Sr2TiOsO6 [Fm-3m, No. 225] by GGA-PBEsol => νH 0.291, longitudinal acoustic velocity (polycrystalline average) 6.783 km s⁻¹, transverse elastic wave velocity in the polycrystal 3.684 km s⁻¹, θD from the mean sound velocity 536.1 K
Rb3ReO4 [Imm2, No. 44] by GGA-PBEsol (remark: doubtful) => median optical excitation energy 6.845 eV
Sr2Mg5Si3 [P4mm, No. 99] by PET-MAD-S 1.6 (machine-learned potential) => c44 36.89 GPa, νH 0.194, longitudinal acoustic velocity (polycrystalline average) 5.859 km s⁻¹, transverse elastic wave velocity in the polycrystal 3.611 km s⁻¹, θD from the mean sound velocity 411.4 K
ZrSnSSe3, two-dimensional (2D) nanosheet by LDA => ΔHf -0.85 eV atom⁻¹
Au2Cu3 [R-3m] by r²SCAN => unit-cell parameter a 2.801 Å, c lattice constant 31.59 Å, calculated density 13.57 g/cm^3, avg. NN distance rNN 2.605 Å, smallest separation between any gold atom and another atom 2.690 Å
α-strontium aluminate by revM11 => calculated Eg 11.40 eV; vs experiment: band gap = 6.5 eV
HfNiGa [P-62m, No. 189], +2% [0001] uniaxial strain by r²SCAN => unit-cell parameter a 6.766 Å, c lattice constant 3.442 Å, calculated density 11.21 g/cm^3, avg. NN distance rNN 2.551 Å, shortest center-to-vertex distance in the Ga coordination polyhedron 2.456 Å, longest Ga–X distance (X = first-shell neighbor) 2.545 Å
Mg2ZnSn3O6 [Cm, No. 8] by HSE => calculated Eg (direct) 2.783 eV, reciprocal of the direction-averaged inverse hole effective mass 0.792 mₑ
TiGeSe [P4/nmm, No. 129] by PBEsol+DMFT => largest long-lived d-shell local moment in the paramagnetic state 0.103 Bohr magnetons, largest unscreened (instantaneous) d-shell local moment 1.573 Bohr magnetons, mass enhancement m*/m 1.145
W2ZrS5Te [P3m1, No. 156] by SCAN+rVV10 => ΔHf -0.90 eV atom⁻¹
YV2Ru3 [P4/mmm, No. 123], pressure: 6 GPa by GGA-PBEsol => DOS within ~0.2 eV of EF 0.892 states/eV per atom
BaNiPb3 [I4mm, No. 107] by PBEsol+DMFT => largest long-lived d-shell local moment in the paramagnetic state 0.040 Bohr magnetons, largest unscreened (instantaneous) d-shell local moment 0.949 Bohr magnetons, mass enhancement m*/m 1.125
Na3CrH6 [C2/m] by HSE06+BSE => median optical excitation energy 6.081 eV
Ga5Al3Sb8 [R3m, No. 160] by LAK (remark: doubtful: it includes the strain energy of another functional's geometry) => ΔHf -0.26 eV atom⁻¹
Cu4CrTe3Se [Cm] by r²SCAN => calculated Eg 0.00 eV
TiV2W [Immm, No. 71], (100) biaxial strain, ε = -3% by HSE => calculated Eg 0.00 eV